Simulation summary

According to r2SCAN+SOC, SrRh$_2$ (P6$_3$/mmc) has a theoretical band gap of 0.0 eV. Measurements on SrRh2 (Fd-3m) find a band gap of 0 eV (a metal, no gap).
According to SevenNet-0 (machine-learned potential), Sr$_2$ScBiO$_6$ (R$\bar{3}$) has an energy of formation of -2.5 eV per atom.
At the PET-OMat-S (machine-learned potential) level, the (100) surface of BaCu2Si (Pmmn) (8.3 Å film) shows a surface energy of 0.7 J/m².
According to HISS, BaScAuS$_3$(010) surface (P2$_1$/m) (slab thickness = 7.8 Å) (remark: doubtful: it includes the strain energy of another functional's geometry) has a surface energy of 0.4 J/m².
At the GGA-PBEsol level, a neutral Ir vacancy in VIrO5 (C2/c) (28-atom cell, from the pure elements) (remark: doubtful) shows a defect formation energy of 5.8 eV.
At the GGA-PBEsol level, an Ag atom occupying a Ca lattice site in CaCdC$_2$O$_6$ (R$\bar{3}$) (on 1 of 4 sublattice sites) shows a theoretical widest gap near the Fermi level of 2.936 eV and a theoretical gap between filled and empty levels of 0.000 eV.
According to HSE, the neutral Cd self-interstitial in Cd$_4$ZnS$_4$Te (Imm2) (calculated in a cell of 30 atoms) has a theoretical widest gap near the Fermi level of 0.596 eV and a theoretical gap between filled and empty levels of 0.000 eV.
According to MS-B86bl, a (001) slab of monoclinic C1 Mn1 O3 (P2/c) (film thickness 11.6 Å) (remark: not the ground state) has a net moment of 1.0 μB per atom.
According to GGA-PBEsol, RuIr$_2$NiAl$_4$ (P4mm) has a density of states within about 0.2 eV of the Fermi level of 0.222 states/eV per atom, a shear modulus (Hill average) of 124.2 GPa, a Young's modulus (Hill average) of 313.6 GPa, an elastic constant C11 of 364.6 GPa, an elastic constant C12 of 149.7 GPa and an elastic constant C13 of 143.3 GPa.
According to PET-OMat-S (machine-learned potential), Mn2CoBi3S6 (C2/m) has a transverse speed of sound in a polycrystal of 1.776 km/s and an elastic Debye temperature of 217.3 K.
According to r²SCAN, Mg$_{12}$PSe$_{11}$ (R3m) has a lattice constant a of 8.388 Å and a lattice constant c of 31.04 Å.
According to DFT-LDA, Sc$_4$AlN$_5$ (I4/m) has a theoretical gap between filled and empty levels of 0.166 eV.
According to HSE, the (100) surface of AuCuZn2 (Pmmn) (6.6 Å film) (remark: doubtful: it includes the strain energy of another functional's geometry) has a surface energy of 0.9 J/m².
At the rVV10 level, a Bi atom occupying a Se lattice site (site 8 of 10) in Ta$_2$Nb$_2$MoSe$_{10}$ (Cm) (on 1 of 30 sublattice sites) shows a substitution energy of 1.7 eV.
At the HSE level, a Ge atom occupying a Sb lattice site (site 3 of 3) in Ga$_4$AlSb$_5$ (F222) (on 1 of 15 sublattice sites) (remark: doubtful: it includes the strain energy of another functional's geometry) shows a substitution energy of 0.3 eV.
According to r²SCAN, the (110) surface of TiTaNiAu (P4mm) (4.5 Å film) has a surface energy of 2.0 J/m².
At the HSE level, HfNi$_4$P$_2$(001) surface (P4$_2$/mnm) (slab thickness = 8.8 Å) shows a work function of 4.6 eV.
According to r2SCAN+D3(BJ)-ATM, an Y atom occupying a Pd lattice site in Pd$_2$In$_3$ (P$\bar{3}$m1) (on 1 of 18 sublattice sites) has a substitution energy of 2.0 eV.
At the BLYP level, AlB2-type CrB$_2$ (remark: doubtful: it includes the strain energy of another functional's geometry) shows an energy of formation of -0.2 eV per atom. As measured, it has a formation enthalpy of -30 kcal/mol (298 K).
At the r²SCAN level, Ca$_2$Pd$_6$Ge$_3$(10$\bar{1}$0) surface (P$\bar{6}$2m) (slab thickness = 6.3 Å) shows a surface energy of 1.1 J/m².
According to r²SCAN, ZrMoHfTaC2N2 (C2/m) has a mean distance from Zr to its 6 nearest neighbours of 2.268 Å and a mean distance from Mo to its 6 nearest neighbours of 2.276 Å.
At the GGA-PBEsol level, a Ta atom occupying a Cr lattice site in A15 Cr$_3$Ir (on 1 of 24 sublattice sites) shows a substitution energy of -0.1 eV.
At the HSE level, CsZnInP$_2$ (C2/m) shows a lattice constant a of 13.60 Å, a lattice constant b of 4.209 Å, a lattice constant c of 10.12 Å, a density of 4.347 g/cm³, a mean distance to the nearest neighbour of 2.720 Å and a β of the conventional cell of 98.50 °.
At the GGA-PBEsol level, a neutral Ba antisite on the Sr site in BaSr$_4$Ca$_4$ (I4/mmm) (calculated in a cell of 27 atoms) shows a density of states within about 0.4 eV of the Fermi level of 1.405 states/eV per atom.
At the DFT-LDA level, Li$_3$YAs$_2$(11$\bar{2}$0) surface (P$\bar{3}$m1) (slab thickness = 12.6 Å) (remark: doubtful: it includes the strain energy of another functional's geometry) shows a surface energy of 1.0 J/m².
At the WC level, a neutral Sb vacancy (site 5 of 5) in In4Ga4As3Sb5 (Pmm2) (32-atom cell, from the pure elements) (remark: doubtful: it includes the strain energy of another functional's geometry) shows a defect formation energy of 2.1 eV.
According to HSE, a Ru atom occupying a Li lattice site in antifluorite Li$_2$O (on 1 of 32 sublattice sites) has a theoretical widest gap near the Fermi level of 2.993 eV, a theoretical gap between filled and empty levels of 2.993 eV and a net spin moment of the cell of 3 μB. When undoped Li2O (Fm-3m) is measured, the band gap is 8.0 eV.
According to vdW-DF, Y$_8$RuIrSe$_6$ (Immm) (remark: doubtful: it includes the strain energy of another functional's geometry) has an energy of formation of -1.6 eV per atom.
According to HSE, a Ru atom occupying a Nb lattice site in WC-type NbN (on 1 of 18 sublattice sites) has a substitution energy of 3.9 eV.
At the DFT-LDA level, Ta substituting for Nb (site 2 of 3) in Nb3WS8 (Cm) (1 in 9) shows a density of states within about 0.4 eV of the Fermi level of 0.561 states/eV per atom.
According to PET-OMat-S (machine-learned potential), Ta5Ti (P-6m2) has a volume of 18 Å³ per atom.
According to GGA-PBEsol, the (100) surface of Ta4AlGe (I422) (6.2 Å film) has a surface energy of 2.9 J/m².